First-principles data

HfNiGeSi (space group No. 6), (001) in-plane biaxial strain of +2.4%; PBEsol; volume per atom 15.7 Å³/atom
rutile GeO₂, (100) in-plane biaxial strain of -1%; r²SCAN; volume per atom 9.3 Å³/atom; vs observed: unstrained GeO2 (P42/mnm): volume 9.26 Å³/atom (diffraction)
Li₄Ag₂ZnGe (space group No. 160), under uniaxial strain of +0.75% in the [0001] direction; PBEsol; volume per atom 14.8 Å³/atom
Co2Ag3Cu (space group P2/m), at 3 GPa; EAM (force field); volume per atom 14.2 Å³/atom